Within LDA, In3Bi2 in C2/m is found to have an average volume per atom of 30.9 Å³ per atom.

2H-CrS2 in P6_3/mmc (+3.6% [11-20]/[0001] shear strain) was studied in LDA, where its energy difference ΔE with respect to the unstrained lattice equals 0.382 meV atom⁻¹ and its tangential stress equals 0.196 GPa.

SrAg2PbS4 in I-42m (-0.75% [100] uniaxial strain) was studied in GGA-PBEsol, where its density of electronic states g(E) within roughly 0.2 eV on either side of the Fermi level equals 0.525 states/eV per atom, its energy difference ΔE with respect to the unstrained lattice equals 0.305 meV atom⁻¹ and its stress along the uniaxial loading direction (positive for tension) equals -0.592 GPa.

Measurements on unstrained LaAlO3 (R-3c) find a volume of 10.85 Å³/atom (diffraction). rhombohedral perovskite LaAlO3 (under biaxial strain of -4.5% in the (0001) plane) was studied in SG4, where its average volume per atom equals 10.0 Å³ per atom.

Within GGA-PBEsol, Fe3Co4Ge in P4/mmm (under 8 GPa) is found to have an average volume per atom of 10.7 Å³ per atom.

Si3GeSn2 in P3m1 was studied in GFN1-xTB (tight binding) (remark: without LO-TO splitting), where its ω_max(Γ) equals 441 cm-1.

RuPtO4 in Cmmm (+2.4% biaxial strain in the (001) plane) was studied in r²SCAN (remark: without LO-TO splitting), where its ω_max(Γ) equals 681 cm-1.

ZnAl2Te4 in P-42m was studied in LAK, where its calculated direct band gap equals 2.031 eV.

pyrophyllite dehydroxylate (Al2Si4O11) (+0.75% [010] uniaxial strain) was studied in r2SCAN+D3(BJ), where its minimum optical phonon frequency ω_min at the Γ point (imaginary modes negative) equals 88.15 cm-1.

Within SOGGA11-X, Ba3S2Te in P-3m1 is found to have a calculated direct band gap of 4.283 eV.

TiTa4 in R-3m (-1.2% biaxial strain in the (0001) plane) was studied in HISS, where its minimum optical phonon frequency ω_min at the Γ point (imaginary modes negative) equals 77.08 cm-1.

Experimentally, unstrained BiNbO4 (Pnna) has a highest zone-centre phonon of 894 cm⁻¹ (powder, Raman scattering at room temperature). Within GGA-PBEsol, BiNbO4 in Pbcn (in the unit cell of BiVO4) (remark: without LO-TO splitting) is found to have an ω_max(Γ) of 765 cm-1.

Ti2TaSi6 in C222 was studied in r²SCAN, where its volumetric mass density equals 5.820 g/cm^3, its average distance from each atom to its closest neighbor equals 2.557 Å, its cell length a equals 4.737 Å, its unit cell dimension b equals 8.171 Å, its lattice parameter c equals 6.563 Å and its average Ta-site bond length (10 nearest neighbors) equals 2.685 Å.

Within optB86b-vdW, MgZn2O3 in Immm is found to have an average volume per atom of 9.8 Å³ per atom.

NaAcPb2S4 in I4/mmm was studied in r²SCAN, where its ΔE_f equals -1.42 eV atom⁻¹.

Within EV93, SbInSe3 in R3c (remark: doubtful) is found to have an average ε_∞ of 14.19 and a n_∞ (orientational average) of 3.768.

Within GGA-PBEsol, InAl4N5 in Imm2 (-3% equibiaxial strain in (001), other strain components zero) is found to have an energy difference ΔE with respect to the unstrained lattice of 28.52 meV atom⁻¹ and an average in-plane stress (tensile positive) of -14.09 GPa.

Within HSE, Mg2ZnCd2O5 in Imm2 is found to have a directionally averaged hole effective mass (harmonic mean) of 1.235 mₑ, an isotropic shear modulus μ (Hill approximation) of 36.49 GPa, a polycrystalline Young's modulus (Hill) of 99.34 GPa, a highest Γ-point phonon frequency of the simulation cell of 579.1 cm-1, an energy relative to the composition-weighted average of Mg2Zn3O5 and Mg2Cd3O5 in their Imm2 forms of 1.408 meV atom⁻¹ and a Hill-averaged Poisson ratio of 0.361.

When Al2Cu (I4/mcm) is measured, the volume is 14.96 Å³/atom (diffraction). Within GGA-PBEsol, θ-Al2Cu in I4/mcm is found to have an average volume per atom of 14.4 Å³ per atom.

Within PBE0-1/3, Sb2SO6 in C2/c is found to have a calculated VBM–CBM gap of 5.72 eV.

Y4HfZrZn6 in C2/m was studied in r²SCAN, where its mean nearest-neighbour (NN) distance of zirconium for a coordination number of 8 equals 3.022 Å and its mean nearest-neighbour (NN) distance of hafnium for a coordination number of 8 equals 2.973 Å.

Within PBEsol+D3+SOC, In2Al2SbAs3 in P-4m2 (remark: doubtful: the gap is so narrow that the bands may be crossed or inverted) is found to have a calculated VBM–CBM gap of 0.07 eV.

SnSi4C in Imm2 (under 12 GPa) was studied in r²SCAN, where its density of electronic states g(E) within roughly 0.2 eV on either side of the Fermi level equals 0.205 states/eV per atom.

As measured, unstrained TeO3 (R-3c) has a = 4.901, c = 13.03 Å (powder X-ray diffraction) and a density of 5.08 g/cm³ (288 to 298 K). β-TeO3 (under biaxial strain of +0.8% in the (10-10) plane) was studied in r²SCAN, where its lattice parameter c equals 13.18 Å, its volumetric mass density equals 6.244 g/cm^3, its average distance from each atom to its closest neighbor equals 1.920 Å, its minimum distance from Te to its nearest neighbors equals 1.919 Å, its longest center-to-vertex distance in the Te coordination polyhedron equals 1.924 Å and its strain along the (10-10) plane normal equals -0.425 %.

Within HISS, Zr2HgI2Br2 in C2/m is found to have a calculated VBM–CBM gap of 1.11 eV.

Within SG4, SrZrF6 in Fm-3m (remark: without LO-TO splitting) is found to have an ω_max(Γ) of 609 cm-1.

Within optB86b-vdW, BaMgAg in P4/nmm is found to have an average volume per atom of 30.6 Å³ per atom.

Within HLE17, MgHg3S4 in P-4m2 is found to have a directionally averaged hole effective mass (harmonic mean) of 0.375 mₑ.

Within r2SCAN+D3(BJ)-ATM, Y4Te3Se2S2 in C2 (remark: doubtful: it includes the strain energy of another functional's geometry) is found to have an energy relative to the composition-weighted average of Y4Te3S4 and Y4Te3Se4 in their C2/m forms of 12.60 meV atom⁻¹.

Within HISS, NiCuSn4 in P4/mmm is found to have an average volume per atom of 20.8 Å³ per atom.

Al3BN2P2 in P-4m2 (at 4 GPa) was studied in HSE, where its calculated direct band gap equals 1.195 eV.

LaV2CoIr in Cmcm was studied in MACE-MPA-0 (machine-learned potential) (remark: doubtful: it relaxed to a cell whose proportions differ from the given one's by over 8%), where its average volume per atom equals 17.8 Å³ per atom.